First-principles data

* In<sub>3</sub>CoLu<sub>2</sub> in P6<sub>3</sub>/mmc, +2.4% [0001] uniaxial strain: GGA-PBEsol net magnetic moment μ 0.04 Bohr magnetons per atom
* ordered In<sub>0.125</sub>Ga<sub>0.875</sub>Se<sub>0.5</sub>S<sub>0.5</sub> in Cm, -2% [010] uniaxial strain: PBE+D3 E<sub>strain</sub> 2.694 meV/atom, uniaxial normal stress (compression negative) -1.750 GPa
* zinc germanium dinitride in P3m1, +2.4% [11-20] uniaxial strain: GGA-PBE a 3.209 Å, c 5.337 Å, calculated density 5.701 g/cm^3, mean nearest-neighbour distance 1.893 Å, shortest center-to-vertex distance in the Ge coordination polyhedron 1.799 Å, longest center-to-vertex distance in the Ge coordination polyhedron 2.017 Å
* NiPtSi in F-43m: DFT-LDA electronic density of states near the Fermi level (within about 0.2 eV) 0.624 states/eV per atom, avg. Fermi velocity v<sub>F</sub> 6.515 10⁵ m/s
* ordered In<sub>0.25</sub>Ga<sub>0.75</sub>P in P3m1: r²SCAN Voigt–Reuss–Hill shear modulus 48.77 GPa, VRH-averaged elastic modulus E 121.7 GPa, C<sub>11</sub> 149.3 GPa, C<sub>12</sub> 50.36 GPa, C<sub>13</sub> 35.55 GPa
* rhodochrosite (MnCO3) in R-3c: CHGNet 0.3.0 (machine-learned potential) atomic volume 10.9 Å³ per atom; vs experimental value: volume 10.32 Å³/atom (diffraction)
* Nb<sub>2</sub>TaN<sub>3</sub> in Amm2, uniaxial strain ∥ [010]: +4.5%, transverse dimensions constant: GGA-PBE electronic density of states near the Fermi level (within about 0.2 eV) 0.080 states/eV per atom
* B1 yttrium(III) nitride, biaxially strained by -0.8% in the (001) plane: DFT-LDA atomic volume 13.8 Å³ per atom; vs experimental value: unstrained YN (Fm-3m): volume 14.65 Å³/atom (diffraction)